Computed values

Formula	Space group	System	Method	Remark	Result	measured
Sn₂Si₃C₄Ge	P3m1	uniaxial strain ∥ [112̄0]: -0.5%	r2SCAN meta-GGA	-	density of states within about 0.2 eV of the Fermi energy 0.091 states/eV per atom; strain energy per atom 0.280 meV per atom; uniaxial normal stress (compression negative) -1.250 GPa	-
GaAl₂N₃	I4/mmm	-1.6% (001) biaxial strain	PET-OMat-S (machine-learned potential)	-	strain energy per atom 6.083 meV per atom; ⟨σ∥⟩ (tension positive) -7.183 GPa	-
Pd₂Ni₄ZnCd₅	I4/mmm	-	DFT (PBEsol)	without LO-TO splitting	highest-frequency Γ mode without LO–TO splitting 235 1/cm	-
GeSi₇	P4̄m2	+3% (001) biaxial strain	HSE06 hybrid DFT	-	calculated minimum vertical band gap 0.815 eV	-
La₂S₃	Fddd	-	r2SCAN meta-GGA	-	V/N 32 Å³ per atom	La2S3 (Pnma): volume = 25.78 Å³/atom (diffraction)
Ba₂SrMn₂O₈	R3̄m	(0001) biaxial strain, ε∥ = +1.5%, ε⊥ = 0	r2SCAN meta-GGA	-	magnetic moment 0.3 Bohr magnetons per atom	-
Sb4AlNAs4	I-4	-	r2SCAN+rVV10	doubtful: it includes the strain energy of another functional's geometry	formation energy per atom 0.2 eV atom⁻¹	-
Cs₂TiF₆	Fm3̄m	-	HSE06 hybrid DFT	-	a-axis lattice constant 9.156 Å; mass per unit volume 3.701 g cm⁻³; mean nearest-neighbour (NN) spacing 2.181 Å	a = 8.96 Å (cubic, X-ray diffraction); Cs2TiF6 (P-3m1): density = 4.1 g/cm³
CdCuSi	F-43m	-	r2SCAN+D3(BJ)	-	density of states within about 0.2 eV of the Fermi energy 0.319 states/eV per atom; mean Fermi velocity ⟨vF⟩ 10.54 10⁵ m/s	-
HfSi5C6	R3	-1.5% biaxial strain in the (0001) plane	HSE06 hybrid DFT	-	calculated energy band gap 2.2 eV	-
SnSiO₄	I4̄	under 2.5 GPa	r2SCAN meta-GGA	-	a-axis lattice constant 4.975 Å; length of lattice vector c 7.728 Å; mass per unit volume 3.660 g cm⁻³; mean nearest-neighbour (NN) spacing 1.675 Å; distance from tin to the closest atom in its first coordination shell 1.936 Å; distance from Sn to its farthest first-shell neighbor 1.936 Å	-
In₃Ga₂P₂Sb₃	C2	-	MACE-MPA-0 (machine-learned potential)	-	arithmetic mean of the Voigt and Reuss shear moduli 23.81 GPa; Hill-averaged Young's modulus 61.80 GPa; Hill-averaged Poisson ratio 0.298; empirically predicted hardness HV 3.595 GPa; polycrystalline longitudinal sound velocity 4.002 km/s; polycrystalline transverse sound velocity 2.147 km/s	-
Re₄S₅Se₃	P3m1	-	HSE06+D3(BJ)	-	lowest optical-branch frequency at the BZ center (negative for an imaginary mode) 21.90 1/cm	-
LuZrTi₂P₂	I4mm	+0.75% (001) biaxial strain	HSE06 hybrid DFT	-	calculated energy band gap 0.0 eV	-
AlB4Sb5	R3m	-	r2SCAN meta-GGA	-	lowest optical-branch frequency at the BZ center (negative for an imaginary mode) 48.42 1/cm	-
Ta3N5	Cmcm	-	HSE06 hybrid DFT	-	calculated energy band gap 2.3 eV	-
Lu₂Sn₂O₇	C2/m	-	r2SCAN+D3(BJ)-ATM	-	static dielectric constant ε0 14	-
TaPd	P4/nmm	uniaxial strain ∥ [100]: -0.8%	SCAN	-	V/N 16 Å³ per atom	-
Ti₂CuGe	P4/mmm	(001) biaxial strain, ε∥ = +1%, ε⊥ = 0	HSEsol	-	calculated energy band gap 0.0 eV	-
PtNi2Al3	P4/mmm	-	HSEsol	-	calculated energy band gap 0.0 eV	-
D022 VPt₃	-	+1% (100) biaxial strain	BEEF-vdW	-	magnetic moment 0.2 Bohr magnetons per atom	unstrained VPt3 (I4/mmm): saturation moment per atom = 0.025 μB (4.2 K, high-field magnetization to 150 kOe)
HgZn₂Te₃	P3m1	-	r2SCAN meta-GGA	-	lowest optical-branch frequency at the BZ center (negative for an imaginary mode) 24.16 1/cm	-
Zr₃TiPd₂	Amm2	-	LDA (VWN)	doubtful: it includes the strain energy of another functional's geometry	mixing enthalpy with respect to I4/mmm Zr₂Pd and I4/mmm Ti₂Pd 28.19 meV per atom	-
zinc-blende GaN	-	uniaxial strain ∥ [111]: +2.25%	DFT (PBEsol)	-	calculated energy band gap 1.6 eV	unstrained GaN (zincblende, F-43m): band gap = 3.28 eV (0 K)